Within rev-vdW-DF2, hexagonal VAsI (space group P-6m2, No. 187) is found to have a volume per atom of 26.5 Å³/atom. tetragonal HfO<sub>2</sub> (ε<sub>biax</sub> = -0.8% in the (001) plane) was studied in GGA-PBEsol, where its volume per atom equals 10.7 Å³/atom. Measurements on unstrained HfO2 (P21/c) find a volume of 11.53 Å³/atom (diffraction). tetragonal Cu<sub>2</sub>SrSb<sub>2</sub> (space group P4/nmm, No. 129) ((001) in-plane biaxial strain of +1%, no out-of-plane cell relaxation) was studied in revTPSS, where its DOS within ~0.2 eV of E<sub>F</sub> equals 0.314 states/eV per atom. β-K<sub>2</sub>CO<sub>3</sub> (+1.5% uniaxial deformation along [010]) was studied in r²SCAN (remark: doubtful), where its directionally averaged hole effective mass (harmonic mean) equals 4.720 mₑ. orthorhombic MoW<sub>2</sub>O<sub>9</sub> (space group Cmmm, No. 65) (ε<sub>biax</sub> = +3.6% in the (001) plane) was studied in SevenNet-l3i5 (machine-learned potential), where its volume per atom equals 16.7 Å³/atom. Within GGA-PBEsol, orthorhombic W<sub>3</sub>NbSi<sub>4</sub> (space group Pmm2, No. 25) (cell parameters taken from ZrW<sub>3</sub>Si<sub>4</sub>) is found to have a DOS within ~0.2 eV of E<sub>F</sub> of 0.523 states/eV per atom. orthorhombic ordered Hf<sub>0.5</sub>Zr<sub>0.5</sub>O<sub>2</sub> (space group Pban, No. 50) ((100) in-plane biaxial strain of +2%, no out-of-plane cell relaxation) was studied in GGA-PBE, where its mean distance to the closest neighbouring atom equals 2.076 Å, its d<sub>min</sub>(Zr–first shell) equals 2.081 Å and its distance from zirconium to the furthest atom in its first coordination sphere equals 2.081 Å. Sc3InGa2N6 (space group C2) was studied in rSCAN, where its calculated VBM–CBM gap equals 2.02 eV. trigonal ordered GaP<sub>0.25</sub>As<sub>0.75</sub> (space group P3m1, No. 156) was studied in GGA-PBE, where its enthalpy of formation equals -0.35 eV atom⁻¹. Within GGA-PBEsol, hexagonal AlV (space group P-6m2, No. 187) is found to have a DOS within ~0.2 eV of E<sub>F</sub> of 0.698 states/eV per atom and a Fermi velocity averaged over the Fermi surface of 3.611 10⁵ m/s. CdSnHg2Te4 (space group Pmmm) was studied in PET-MAD-S 1.6 (machine-learned potential), where its shear modulus (VRH average) equals 19.22 GPa, its modulus of elasticity (Hill average) equals 50.86 GPa, its Voigt-Reuss-Hill Poisson ratio ν<sub>VRH</sub> equals 0.323, its polycrystalline longitudinal elastic wave velocity v<sub>l</sub> equals 3.010 km/s, its transverse sound velocity v<sub>t</sub> of the polycrystalline aggregate equals 1.540 km/s and its Debye temperature Θ<sub>D</sub> from the average sound velocity equals 166.7 K. Within r²SCAN, hexagonal ordered InGa<sub>0.5</sub>Al<sub>0.5</sub>O<sub>3</sub> (space group P-6m2, No. 187) is found to have a calculated direct band gap of 2.824 eV.